Computed values

## CdZnSe2 (P3m1, no. 156)
DFT (PBEsol) results
remark: without LO-TO splitting
highest phonon wavenumber at q = 0 (without LO–TO splitting): 210 cm⁻¹

## CuAl4 (I4/m)
EAM (force field) results
volume per atom: 15.8 Å³/atom

## Ru2RhAl3 (P-3m1, no. 164)
WC results
remark: doubtful: it includes the strain energy of another functional's geometry
excess enthalpy over a mechanical mixture of Pm-3m RuAl and Pm-3m RhAl: -26.05 meV per atom

## zincblende ZnS (F-43m, no. 216), +4.5% shear strain between [001] and [110]
DFT (PBEsol) results
modulus of rigidity (Hill average): 34.48 GPa
VRH Young's modulus: 90.38 GPa
E_strain: 5.875 meV per atom
τ_shear: 2.175 GPa
Poisson's ratio νH in the Hill approximation: 0.311
experimental value: unstrained ZnS (F-43m): Young's modulus = 74.5 GPa (Cleartran grade); unstrained ZnS (sphalerite, F-43m): Poisson's ratio = 0.29 (CVD material); unstrained ZnS (β, F-43m): shear modulus = 31.2 GPa

## rock-salt BaS (Fm-3m)
DFT-LDA results
volume per atom: 31.2 Å³/atom
experimental value: volume = 32.58 Å³/atom (diffraction)

## cubic LaH2
PET-OMAD-S (machine-learned potential) results
lowest q = 0 optical phonon frequency ν_opt (minus sign if imaginary): 606.4 cm⁻¹

## hexagonal close-packed Ag, +3% uniaxial strain along [1-100], other dimensions held
PBE+rVV10L results
density of states N(E) averaged over approximately EF ± 0.2 eV: 0.289 states/eV per atom
average vF: 12.96 10⁵ m/s
free-carrier plasma energy averaged over all directions: 8.951 eV
mean ρ0 × λ over crystal directions: 8.477 10⁻¹⁶ Ω m²
experimental value: unstrained Ag (Fm-3m): plasma energy = 9 eV

## WMoN2 (P3m1, no. 156)
PET-OMat-S (machine-learned potential) results
volume per atom: 11.9 Å³/atom

## Al2InN3 (P-3m1, no. 164)
DFT (PBEsol) results
volume per atom: 9.7 Å³/atom

## Hf3NbC4 (Pm-3m, no. 221)
PET-OMAD-S (machine-learned potential) results
formation energy: -0.94 eV/atom

## NbVN2 (P-6m2, no. 187)
DFT (PBEsol) results
formation energy: -1.23 eV/atom

## KCuTe (P4/nmm, no. 129)
r2SCAN+D3(BJ) results
formation energy: -0.63 eV/atom